1. rhombohedral YNaO2 [No. 166], (11-20) surface plane, film thickness 3.4 Å: HSE06@PBE theoretical smallest direct gap 4.054 eV
2. zincblende MgSe [No. 216], (110) surface plane, film thickness 8.4 Å: HSE06@PBE theoretical smallest direct gap 3.741 eV [lab value: bulk MgSe (zinc blende, F-43m): band gap = 4.05 eV (300 K)]
3. zincblende GaN, (110) surface plane, film thickness 6.4 Å: PBE0@PBE theoretical smallest direct gap 3.599 eV [lab value: bulk GaN (cubic, F-43m): band gap = 3.23 eV (300 K)]
4. monoclinic AlIn2PSb2 [No. 8], (010) surface plane, film thickness 6.6 Å: PBEsol theoretical smallest direct gap 0.649 eV
5. wurtzite ZnS, (10-10) surface plane, film thickness 9.8 Å: GLLB-SC theoretical smallest direct gap 4.064 eV [lab value: bulk ZnS (2H, P63mc): band gap = 3.91 eV (2 K, gap at Gamma)]
6. CuI-V, sheet, 2 monolayers: PBEsol+D3(BJ) theoretical smallest direct gap 1.775 eV [lab value: bulk CuI (F-43m): band gap = 3.12 eV]
7. monoclinic AlB3N2P2 [No. 8], sheet, thickness 1 layer: PBEsol+D3 theoretical smallest direct gap 2.269 eV
8. t-ZrO2, (100) surface plane, film thickness 5.4 Å: HSE06@PBE theoretical smallest direct gap 4.385 eV [lab value: ZrO2 (tetragonal, P42/nmc): smallest direct gap = 5.87 eV (film, nanostructure, 5 nm layers in Al2O3 nanolaminate, Al2O3 absorption subtracted, optical transmission and reflection)]
9. orthorhombic ordered In0.5Ga0.5S [No. 31], (100) surface plane, film thickness 5.7 Å: HSEsol theoretical smallest direct gap 1.518 eV
10. c-BN, (110) surface plane, film thickness 9.0 Å: HSE06@PBE theoretical smallest direct gap 4.264 eV [lab value: BN (hexagonal (h-BN), P63/mmc): smallest direct gap = 6.45 eV (film, doped, 300 K, photocurrent excitation spectroscopy)]
11. rhombohedral ordered CdS0.8Se0.2 [No. 160], (11-20) surface plane, film thickness 6.3 Å: HSE06@PBE theoretical smallest direct gap 2.505 eV
12. monoclinic In6Se5S [No. 8], sheet, thickness 1 layer: HSE06@PBE theoretical smallest direct gap 2.439 eV
13. A-type Lu2O3 [P-3m1], (0001) surface, 5.8 Å film: r2SCAN theoretical smallest direct gap 4.540 eV [lab value: bulk Lu2O3 (cubic, Ia-3): band gap = 5.8 eV]
14. α-quartz GeO2 [P3221], (0001) surface, 9.6 Å film: HSE06@PBE theoretical smallest direct gap 5.329 eV [lab value: bulk GeO2 (hexagonal, quartz type, P3121): band gap = 6.6 eV]
15. NaYS2 [R-3m], (11-20) surface, 4.0 Å film: HSE06@PBE theoretical smallest direct gap 4.161 eV
16. HfZrS4 [C2/m]: PBE0@PBE theoretical smallest direct gap 2.347 eV
17. monoclinic Sn2GeSe6 [No. 12], sheet, thickness 1 layer: HSE06 theoretical smallest direct gap 0.999 eV
18. wurtzite CdS [P63mc], (11-20) surface, 10.5 Å film: PBE theoretical smallest direct gap 1.711 eV [lab value: bulk CdS (greenockite, P63mc): band gap = 2.4 eV]
19. BiInSe2Te [R3m], sheet, 1 layer: HSE06 theoretical smallest direct gap 0.965 eV
20. NaCl-type YbTe: HSE03 (remark: 4f levels left out) theoretical smallest direct gap 2.994 eV
21. orthorhombic AlGa2Sb3 [No. 44], (100) surface plane, film thickness 6.6 Å: LDA (remark: doubtful: the gap is so narrow that the bands may be crossed or inverted) theoretical smallest direct gap 0.577 eV
22. orthorhombic ordered In0.4Ga0.6P [No. 44], (100) surface plane, film thickness 6.0 Å: PBE theoretical smallest direct gap 0.928 eV [lab value: In0.4Ga0.6P (alloy, F-43m): optical gap = 1.85 eV (approximate, 3.5-4 nm film made by ion implantation on GaP(111), optical absorption)]
23. orthorhombic ordered Sn0.5Si0.5O2 [No. 31], (100) surface plane, film thickness 7.4 Å: PBE0@PBE theoretical smallest direct gap 2.983 eV
24. orthorhombic perovskite ZrBaS3, (100) surface plane, film thickness 10.6 Å: HSE06@PBE theoretical smallest direct gap 2.105 eV [lab value: bulk ZrBaS3 (distorted perovskite, Pnma): band gap = 1.81 eV (ceramic, 300 K, photoluminescence)]
25. Al2PAs [R3m], (11-20) surface, 7.9 Å film: PBEsol theoretical smallest direct gap 1.404 eV
26. 3R-MoSe2 [No. 160], sheet, thickness 1 layer: PBE+D3(BJ) theoretical smallest direct gap 1.544 eV [lab value: bulk MoSe2 (2H, P63/mmc): smallest direct gap = 1.69 eV (single crystal, 77 K, A exciton series limit, E perpendicular to c, exciton absorption series)]
27. rhombohedral PbMgSSe [No. 160], (11-20) surface plane, film thickness 6.1 Å: LDA theoretical smallest direct gap 0.623 eV
28. orthorhombic GaIn2Sb2As [No. 44], (100) surface plane, film thickness 8.8 Å: PBEsol theoretical smallest direct gap 0.828 eV
29. orthorhombic Al2ScLaO6 [No. 44]: LDA theoretical smallest direct gap 3.570 eV
30. 1T-HfSe2 [P-3m1], sheet, 1 layer: r2SCAN+rVV10 theoretical smallest direct gap 1.815 eV [lab value: bulk HfSe2 (1T, P-3m1): smallest direct gap = 2.02 eV (reflectivity)]
31. rocksalt RbCl, (001) surface plane, film thickness 13.1 Å: PBEsol theoretical smallest direct gap 4.799 eV [lab value: bulk RbCl (rocksalt, Fm-3m): band gap = 8.2 eV (80 K, direct, Γ15(3/2)-Γ1 interband threshold, optical absorption)]
32. beta-Ga2O3 [No. 12], (100) surface plane, film thickness 12.1 Å: HSE06@PBE theoretical smallest direct gap 3.654 eV [lab value: bulk Ga2O3 (β, C2/m): smallest direct gap = 4.9 eV (ARPES)]